Pb2HfTiO6 [Pmm2], +1.2% biaxial strain in the (100) plane by r²SCAN -> computed VBM–CBM gap 2.72 eV
Ga<sub>2</sub>O<sub>3</sub> [R-3] by CHGNet 0.3.0+D3(BJ) (machine-learned potential) -> volume 10.3 Å^3/atom [experiment: Ga2O3 (C2/m): volume 10.44 Å³/atom (273 K, diffraction)]
berthierite (FeSb<sub>2</sub>S<sub>4</sub>), -0.8% strain applied along the [100] axis by r²SCAN (remark: doubtful) -> cell parameter a 11.22 Å, cell parameter along the b axis 3.650 Å, c-axis lattice parameter 13.90 Å, crystal density 4.987 g/cm3, mean nearest-neighbor separation 2.363 Å, distance from sulfur to the closest atom in its first coordination shell 2.247 Å [experiment: FeSb2S4 (Pnma): a = 11.401, b = 3.758, c = 14.148 Å (diffraction, on the paper's own axes); unstrained FeSb2S4 (berthierite, Pnma): density 4.64 g/cm³]
TaO<sub>2</sub> [P6<sub>3</sub>/mmc] by optB88-vdW -> D(E) averaged from about 0.2 eV below to about 0.2 eV above E<sub>F</sub> 0.876 states/eV per atom
HfZrSn2O8 [P2] by r²SCAN -> ΔH<sub>f</sub> -2.84 eV/atom
Sn<sub>4</sub>SiGe<sub>3</sub> [P3m1] by DFT-LDA -> D(E) averaged from about 0.2 eV below to about 0.2 eV above E<sub>F</sub> 0.093 states/eV per atom
niobium tungsten chromium nitride (NbWCr<sub>2</sub>N<sub>2</sub>) [P4/nmm, tetragonal], -0.75% biaxial strain parallel to (100) by GGA-PBE -> D(E) averaged from about 0.4 eV below to about 0.4 eV above E<sub>F</sub> 0.441 states/eV per atom, strain energy per atom 1.942 meV per atom, average in-plane normal stress (+ tensile, − compressive) -3.912 GPa
SbO<sub>2</sub>Br [P4/mmm] by GGA-PBE -> computed VBM–CBM gap 0.00 eV